Simulation summary

Compound, Space group, System, experiment, Functional, Remark, Result
TiSnSe4, Pmn21, "sheet, 1 layer", -, rVV10, -, density of electronic states g(E) within roughly 0.2 eV on either side of the Fermi level 0.240 states/eV per atom
Se8TaV, "P422, #89", -, -, PBE, -, net magnetization 0.05 Bohr magnetons per atom
Al3NiPt, "P3m1, #156", "(11-20) slab, 6.2 Å film", -, LDA, -, density of electronic states g(E) within roughly 0.2 eV on either side of the Fermi level 0.390 states/eV per atom
C8NbSi4Ta3, "P3m1, #156", -, -, AM05, doubtful: it includes the strain energy of another functional's geometry, formation energy 0.02 eV/atom
Nb2W3, "Fmmm, #69", "(010) slab, 4.5 Å film", -, PBEsol, -, density of electronic states g(E) within roughly 0.2 eV on either side of the Fermi level 1.171 states/eV per atom
CNbSiW, "Pmm2, #25", -, -, PET-OMAD-S (machine-learned potential), -, formation energy -0.14 eV/atom
Sb4SeTe5, C2/m, -, -, PBEsol, -, atomic volume 30.6 Å^3/atom
In2NP, "P3m1, #156", "(11-20) slab, 3.8 Å film", -, PET-OMAD-S (machine-learned potential), -, surface energy 0.47 J m⁻²
GeSi2C2Sn, P3m1, "(11-20) surface, 3.5 Å film", -, r2SCAN+D3(BJ)-ATM, -, surface energy 0.90 J m⁻²
Sb2Te3, "R-3m, #166", "sheet, 3 layers", -, HSE06+D3(BJ), -, ionisation energy 4.76 eV
C2SiW, "P6_3mc, #186", "(11-20) slab, 7.8 Å film", -, PBE, -, work function 4.63 eV
sphalerite TeZn, -, "neutral Zn vacancy defect, 32-atom cell", -, PBEsol, -, cell spin magnetic moment 0.066 μ_B; maximum local spin moment 0.005 μ_B
AlCu, "P4/mmm, #123", -, AlCu (C2/m): volume 14.03 Å³/atom (diffraction), r²SCAN, -, atomic volume 13.0 Å^3/atom
FeCoNi, Imm2, "(100) surface, 5.0 Å film", -, PBE, -, surface energy 2.29 J m⁻²
STeZn2, "P3m1, #156", "neutral H in an interstitial position, 36-atom cell, from the pure elements", -, PBEsol, -, E_form 1.55 eV
CuTe, -, "As-on-Te substitution in a sheet, 1 in 16", -, r²SCAN, -, lattice constant a 3.237 Å; lattice constant b 3.962 Å; distance between the outermost atomic planes 3.909 Å; average distance from the dopant site to its 4 nearest neighbors 2.489 Å; relative change in area per atom -1.324 %
Al2As5Ga3, "Imm2, #44", -, "Al0.40Ga0.60As (alloy, F-43m): band gap 1.92 eV (film, 296 K, band-edge photoluminescence peak energy, composition by AES)", PBE0@PBE, -, theoretical direct band gap 1.983 eV
zinc-blende CdSe, -, -, "band gap 1.7 eV (zincblende, 300 K)", HSE06@PBE, -, theoretical band gap 1.32 eV
GeS2Se2Sn, "C2/m, #12", "neutral Sn vacancy defect, 36-atom cell", -, r2SCAN0, "doubtful: the cell, or its vacuum, may be too small for this result", theoretical largest Eg near the Fermi energy 1.610 eV; theoretical energy separation between the highest filled and lowest empty states 1.610 eV
V3S4, P63/m, "neutral S vacancy (6-fold site), 28-atom cell", -, PBE, -, density of electronic states g(E) within roughly 0.4 eV on either side of the Fermi level 0.648 states/eV per atom
hübnerite (MnO4W), -, "(001) slab, 7.5 Å film", -, PBEsol, -, electron affinity (EA) 4.55 eV
AlN, -, "(110) film, about 9 Å thick", -, PBE, -, ionisation energy 4.53 eV
Ga2PSb, "P3m1, #156", "(11-20) slab, 6.2 Å film", -, PET-OMAD-S (machine-learned potential), -, surface energy 0.52 J m⁻²
CuPt, "C2/m, #12", -, -, LDA, -, theoretical band gap 0.00 eV